First-principles data

## CsCdBr3 [P63/mmc], +1% uniaxial strain along [0001]
DFT-PBE results
calculated band gap: 2.9 eV
measured: unstrained CsCdBr3 (P63/mmc): optical gap = 4.1 eV (experimental value quoted from earlier work)

## Br4Cl4HfZr [P2, no. 3], -1.5% uniaxial strain along [100]
DFT-PBE results
calculated band gap: 2.9 eV

## CdPbS2 [R-3m, no. 166], on the lattice of PbCdSe2
hybrid DFT (HSE06) results
calculated band gap: 1.6 eV

## GeSe2Sn [R-3m, no. 166], +0.75% uniaxial strain along [1-100]
DFT-PBE results
calculated band gap: 0.0 eV

## CsRbGa2BrCl5 [Imm2]
DFT-PBEsol results
remark: doubtful
calculated band gap: 1.0 eV

## Pd2Te2SeS [P3m1], P3m1 order with 50% unlike pairs
DFT-PBE results
calculated band gap: 0.0 eV

## NiAs-type CrTe [P6_3/mmc, no. 194], +1.2% biaxial strain in the (11-20) plane
DFT-PBEsol results
calculated band gap: 0.0 eV
measured: unstrained CrTe (B8_1 (NiAs type), P63/mmc): band gap = 0 eV (metallic, no gap)

## BiSbSe3 [C2/m, no. 12]
DFT (r2SCAN) results
remark: doubtful: the gap is so narrow that the bands may be crossed or inverted
calculated band gap: 0.1 eV

## Al9Ir2 [P2_1/c, no. 14], -3.6% uniaxial strain along [001]
r²SCAN+rVV10 results
calculated band gap: 0.0 eV

## Ba2O6PbZr [P4/mmm, no. 123]
HSEsol results
calculated band gap: 1.5 eV

## wurtzite AlN, +1% biaxial strain in the (10-10) plane
GW (G0W0@PBE) results
calculated band gap: 5.5 eV
measured: unstrained AlN (wurtzite, P63mc): band gap = 6.2 eV (300 K, direct)

## HfO4Zr [P2_1/c, no. 14], +3% biaxial strain in the (001) plane
HSE06@PBE results
calculated band gap: 5.5 eV

## LuYSc2O6 [P4/mmm]
DFT (r2SCAN) results
calculated band gap: 3.0 eV

## GaS [P-6m2, no. 187]
DFT (LDA) results
calculated band gap: 1.5 eV
measured: GaS (beta polytype, hexagonal, P63/mmc): band gap = 2.59 eV (77 K)

## O2Sn [P4_2/nmc, no. 137]
DFT-PBEsol results
calculated band gap: 0.7 eV
measured: O2Sn (tetragonal, P42/mnm): band gap = 3.6 eV

## P2ScTa [P-3m1, no. 164], +2% biaxial strain in the (0001) plane
DFT-PBE results
calculated band gap: 0.0 eV

## LiNbS3 [R3c], -4.5% biaxial strain in the (0001) plane, other dimensions held
DFT-PBE results
calculated band gap: 0.6 eV

## CrCuK4S4 [I222, no. 23], +2% biaxial strain in the (001) plane, other dimensions held
PW91 results
calculated band gap: 0.0 eV

## C3Hf2W2 [R-3m, no. 166], +1.5% uniaxial strain along [0001]
DFT (r2SCAN) results
calculated band gap: 0.0 eV

## MoW [Cmmm, no. 65], at 6 GPa
WC results
calculated band gap: 0.0 eV

## Ga2N3Y [P-3m1, no. 164]
DFT (LDA) results
calculated band gap: 1.0 eV

## As2Ga3P [P3m1, no. 156], P3m1 order with 17% unlike pairs
DFT (r2SCAN) results
calculated band gap: 1.0 eV

## CaHI, sheet, on the lattice of CaHBr
PBE0@PBE results
calculated band gap: 5.3 eV

## AlN2Sc [P3m1, no. 156]
hybrid DFT (HSE06) results
calculated band gap: 4.4 eV

## Co7Mo3Ti3 [R3m, no. 160], +1.5% biaxial strain in the (11-20) plane, other dimensions held
DFT (LDA) results
calculated band gap: 0.0 eV

## Au7LiO4 [C2/m, no. 12]
DFT (r2SCAN) results
calculated band gap: 0.7 eV

## AlAs3In4P2 [I-4m2, no. 119]
HSEsol results
calculated band gap: 1.1 eV

## GePb2Si [R3m, no. 160]
DFT (LDA) results
calculated band gap: 0.0 eV

## N6TiZr5 [Pmmm, no. 47]
revPBE results
calculated band gap: 0.0 eV

## S6Sn2Zr, sheet, -0.5% biaxial strain in its plane
HSE06@PBE results
calculated band gap: 1.9 eV

## Ga2SSe, sheet, +0.5% biaxial strain in its plane
HSE06@PBE results
calculated band gap: 3.1 eV

## AlO6SbSr2 [Fm-3m, no. 225], +2.25% uniaxial strain along [110], other dimensions held
HSE06@PBE results
calculated band gap: 3.3 eV